First-principles data

[DFT (r2SCAN)] Na3CrBr6 (sodium chromium bromide) in #163, with the lattice vectors of Na3CrCl6: average distance from each atom to its closest neighbor = 2.561 angstrom, first-shell ⟨d⟩ at the Br site = 2.492 angstrom
[HISS] intermetallic VNi3 in #194, with the lattice vectors of VCu3: net magnetic moment μ = 0.70 μ_B/atom
[SevenNet-l3i5 (machine-learned potential)] Mn3Pd11 in C2/m: enthalpy of formation = -0.19 eV atom⁻¹
[r²SCAN+D3(BJ)] VNb2WSe8 (vanadium niobium tungsten selenide) in #25: DOS within ~0.4 eV of EF = 0.311 states/eV per atom, maximum site-projected spin moment = 1.399 Bohr magnetons
[DFT (r2SCAN)] calcite-type aluminum orthoborate in #167: mh* (harmonic average over directions) = 1.275 mₑ
[DFT (PBEsol)] MgGd2FeO6 (magnesium gadolinium iron oxide) in #12, 6 GPa: net magnetic moment μ = 1.60 μ_B/atom
[SCAN] PbInTlCaCl6 in #146: CBM effective mass = 1.22 mₑ
[r²SCAN+SOC] intermetallic ErZrBi in #129 (remark: doubtful): DOS within ~0.2 eV of EF = 1.456 states/eV per atom
[SevenNet-l3i5 (machine-learned potential)] CrCo2NiN (chromium cobalt nickel nitride) in #123: C44 = 34.51 GPa, isotropic Poisson ratio (VRH) = 0.378, polycrystalline longitudinal sound velocity = 5.786 km s⁻¹, transverse elastic wave velocity in the polycrystal = 2.566 km s⁻¹, θD from elastic constants = 396.8 K
[DFT (PBEsol)] YSc2In3N6 in Cm: CBM effective mass = 0.15 mₑ
[SevenNet-l3i5 (machine-learned potential)] UH2O4 in #64, (100) in-plane biaxial strain of +3%: volume per atom = 11.5 A^3/atom; vs experiment: unstrained UH2O4 (Pbca): volume 12.59 Å³/atom (diffraction)
[DFT (r2SCAN)] intermetallic WCo4 in #87: calculated density = 12.05 g cm⁻³, average distance from each atom to its closest neighbor = 2.442 angstrom, cell length a = 5.633 angstrom, unit-cell edge length c = 3.643 angstrom, mean Co-site bond distance (CN = 12) = 2.535 angstrom